MnNi6Sn (P-6m2, hexagonal) / r²SCAN / mean atomic volume 12.0 Å³/atom
YBO2Te (Cmc21, orthorhombic) / r²SCAN / elastic constant C11 112 GPa / elastic constant C12 12.7 GPa / elastic constant C13 13.7 GPa / elastic constant C22 55.1 GPa / elastic constant C23 22.4 GPa / elastic constant C33 173 GPa
Mg3AgAu2 (P-3m1, trigonal) / r²SCAN / imaginary part of the interband dielectric function at 0.5 eV 50 / imaginary part of the interband dielectric function at 0.75 eV 25 / imaginary part of the interband dielectric function at 1 eV 23 / imaginary part of the interband dielectric function at 1.25 eV 25 / imaginary part of the interband dielectric function at 1.5 eV 24 / imaginary part of the interband dielectric function at 2 eV 16
La5CdSi2 (I4/mcm) / r²SCAN / lanthanum 5d occupation number per atom 2.2 / centre of gravity of the occupied La 5d states with respect to the Fermi energy -1.30 eV / lanthanum 4f occupation number per atom 0.1 / centre of gravity of the occupied La 4f states with respect to the Fermi energy -1.05 eV / cadmium 4d occupation number per atom 9.9 / centre of gravity of the occupied Cd 4d states with respect to the Fermi energy -8.66 eV
CoNi7 (P-6m2) / r²SCAN / EFG V_zz (Co) -0.46 ×10²¹ V/m² / electric field gradient asymmetry η at the cobalt nucleus 0.00 / absolute value of eQV_zz/h at the cobalt nucleus 4.69 MHz / highest-frequency Co NQR line 1.01 MHz
Cd4SeS3 (Pmn21, orthorhombic) / r²SCAN+rVV10 / a-axis hole mass m_h,a 1.0 m0 / hole effective mass along the b axis 1.1 m0 / hole mass parallel to the c-axis 1.5 m0
RhSnRuO6 (P42nm, tetragonal) / r²SCAN / site-projected magnetic moment of Rh -0.27 Bohr magnetons / site-projected magnetic moment of Ru 0.88 Bohr magnetons
PrPt2B2C (I4/mmm, tetragonal) / r²SCAN / praseodymium 5d occupation number per atom 1.9 / centre of gravity of the occupied Pr 5d states with respect to the Fermi energy -3.67 eV / platinum 5d occupation number per atom 8.8 / centre of gravity of the occupied Pt 5d states with respect to the Fermi energy -4.53 eV / boron 2p occupation number per atom 2.5 / centre of gravity of the occupied B 2p states with respect to the Fermi energy -5.65 eV
InTaO4 (Pbcn) / r²SCAN / effective mass of electrons 1.20 m0
Rb3NaNp3S8 (R-3m, rhombohedral) / r²SCAN+rVV10 / electron effective mass for density of states calculations 6.1 m0 / effective density of states in the conduction band at 300 K 3.8e+20 cm⁻³ / energy of the next same-spin conduction band above the lowest conduction band 0.06 eV / effective mass of holes 8.9 m0 / valence-band density-of-states effective mass 5.5 m0 / effective DOS N_v (T = 300 K) 3.2e+20 cm⁻³
Sr2Ag4Zn3In (P-4m2) / r²SCAN / Drude plasma frequency 5.17 eV / root-mean-square Fermi velocity 6.94 ×10⁵ m/s / ρ_0λ product 14.0 ×10⁻¹⁶ Ω m² / ħω_p,min 4.35 eV / largest intraband plasma frequency 5.54 eV / resistivity scaling figure of merit ρλ for the best axis 12.0 ×10⁻¹⁶ Ω m²
BaFe2Se3 (Pmc21, orthorhombic) / HSE06 / theoretical band gap E_g 2.02 eV [measured: BaFe2Se3 (Pnma): band gap = 0.25 eV (single crystal, 300 K, optical conductivity onset from reflectivity)]
MnAu5Ga (Cmcm) / r²SCAN / maximum spin moment within an atomic sphere 4.26 Bohr magnetons / avg. spin splitting (VBM − 1 eV to VBM) 0.091 eV / average spin splitting in the lowest 1 eV of unoccupied states 0.11 eV / energy of the most stable non-altermagnetic spin configuration with respect to the most stable altermagnetic one 13 meV per magnetic atom
RhZnGa (Pmmm, orthorhombic) / r²SCAN / real dielectric function ε_1(633 nm) -5.1 / imaginary dielectric function ε_2(633 nm) 6.3
Na3B20 (Cmmm, orthorhombic) / r²SCAN / elastic constant C11 359 GPa / elastic constant C12 127 GPa / elastic constant C13 14.5 GPa / elastic constant C22 339 GPa / elastic constant C23 11.1 GPa / elastic constant C33 355 GPa
C13H10BrNO2 (P-1, triclinic) / r²SCAN+rVV10 / a-axis hole mass m_h,a 1.6 m0 / hole effective mass at 10° from [11−1] 45 m0